Simulation summary

cubic AlIn$_{3}$P$_{4}$ in P$\bar{4}$3m, No. 215 | DFT (r2SCAN) | min. optical phonon freq. at Γ (imag. as negative): 70.14 1/cm
tetragonal hafnium oxide in P4$_{2}$/nmc, No. 137 | revPBE | computed direct gap E$_{g}$,dir: 4.939 eV [measured: HfO2 (phase not stated): smallest direct gap = 5.9 eV]
hexagonal ScCo$_{3}$P$_{2}$ in P6/mmm, No. 191, shear strain of +3.6% between the [1$\bar{1}$00] and [0001] directions | PET-OMat-S (machine-learned potential) | energy difference ΔE with respect to the unstrained lattice: 3.826 meV atom⁻¹ | shear stress: 2.662 GPa
cubic Cs$_{2}$CuInBr$_{6}$ in Fm$\bar{3}$m, No. 225 | AM05 | computed E$_{gap}$: 0.00 eV
orthorhombic TaNb$_{3}$N$_{4}$ in Cmmm, No. 65 | PET-OMat-S (machine-learned potential) (remark: without LO-TO splitting) | highest optical phonon frequency at Γ: 513 1/cm
Ag2BiPO6 in R3, -1.2% uniaxial strain along [0001] | DFT (LDA) (remark: doubtful) | density of states N(E) averaged over approximately E$_{F}$ ± 0.2 eV: 0.219 states/eV per atom
AuAl3 in Fm-3m | DFT-PBEsol (remark: doubtful) | density of states N(E) averaged over approximately E$_{F}$ ± 0.2 eV: 0.333 states/eV per atom
rhombohedral Hf$_{2}$Zr$_{2}$C$_{3}$N in R3m, No. 160 | DFT (LDA) | volume: 12.1 Å³ per atom
PbZrCO in P3m1 | rev-vdW-DF2 | formation energy per atom: -0.65 eV per atom
trigonal La$_{2}$YLuO$_{6}$ in P3m1, No. 156 | AM05 | effective mass of electrons: 1.05 m_e
tetragonal B$_{2}$PN in P$\bar{4}$m2, No. 115 | DFT-PBE | effective mass of electrons: 0.29 m_e
tetragonal yttrium tantalate in P$\bar{4}$m2, No. 115, under 2 GPa pressure | DFT-PBEsol | computed direct gap E$_{g}$,dir: 2.895 eV [measured: YTaO4 (C2/c) at ambient pressure: band gap = 5.0 eV (transmittance)]
tetragonal Cs$_{2}$FBr in P4/mmm, No. 123 | PET-MAD-S 1.6 (machine-learned potential) | formation energy per atom: -2.35 eV per atom
In2PSb in P3m1, at 2 GPa | DFT (LDA) | a-axis length: 4.269 Å | c: 7.075 Å | theoretical density: 5.686 g/cm3 | average distance from each atom to its closest neighbor: 2.568 Å | smallest first-neighbour distance of phosphorus: 2.503 Å | longest P bond length in the first coordination shell: 2.568 Å
monoclinic SnGe$_{2}$ in C2/m, No. 12, +3% biaxial (001) strain at constant perpendicular cell length | GFN1-xTB (tight binding) | energy difference ΔE with respect to the unstrained lattice: 21.97 meV atom⁻¹ | mean in-plane stress σ$_{∥}$ (positive = tensile): 4.077 GPa
high quartz (silica) | rev-vdW-DF2 | polycrystalline shear wave velocity: 4.499 km/s | Debye temperature from elastic wave velocities: 626.3 K [measured: transverse speed of sound = 4.015 km/s (β-quartz, single crystal, 1000 K, Hill average from single-crystal constants, resonance); SiO2 (α, P3121): Debye temperature = 572 K (calorimetric, from low-temperature specific heat)]
AlCl₆Cs₂Na in Fm3̄m, -3% biaxial strain in the (001) plane, other dimensions held | DFT-PBE | computed E$_{gap}$: 4.31 eV
Bi3SbTe6, sheet, +0.5% biaxial strain in its plane | DFT-PBEsol | computed E$_{gap}$: 0.78 eV
monoclinic Pd$_{3}$Sn$_{2}$Bi$_{2}$ in Cm, No. 8, under 9 GPa pressure | DFT-PBEsol | a-axis length: 12.60 Å | b: 4.230 Å | c: 5.493 Å | theoretical density: 11.52 g/cm3 | average distance from each atom to its closest neighbor: 2.680 Å | average distance from the Pd site to its first coordination shell: 2.788 Å
tetragonal La$_{2}$Sb in I4/mmm, No. 139, under biaxial strain of +1% in the (001) plane | DFT-PBE | strain perpendicular to the (001) plane: -0.641 %
trigonal ZrSnSe$_{4}$ in P$\bar{3}$m1, No. 164, +2% biaxial (0001) strain at constant perpendicular cell length | rev-vdW-DF2 | computed direct gap E$_{g}$,dir: 1.007 eV
orthorhombic indium monosulfide, initial space group P21/c | WC (remark: doubtful: it includes the strain energy of another functional's geometry) | E − E(Pnnm): 0.01 meV atom⁻¹
Pb8SSe7 in Pmmm | rev-vdW-DF2 | volume: 29.0 Å³ per atom
cubic cadmium fluoride | DFT-PBE (remark: without LO-TO splitting) | highest optical phonon frequency at Γ: 285 1/cm [measured: highest zone-centre phonon = 315 cm⁻¹ (300 K, Raman scattering)]